Calculated properties

compound	symmetry	case	method	average volume per atom [A^3/atom]	measured
rocksalt strontium sulfide	Fm3̄m	ε_[001] = +2%, uniaxial	PBEsol+D3(BJ)	26	unstrained SrS (Fm-3m): volume 27.27 Å³/atom (diffraction)
NiRu	R3̄m	+1.2% (0001) biaxial strain	PBE	13	-
wurtzite copper(I) iodide	-	-	MACE-MPA-0+D3(BJ) (machine-learned potential)	27	volume 28.51 Å³/atom (diffraction)
ordered Hf₀.₂₅Ti₀.₇₅Si	Pmm2	-	PBE	16	-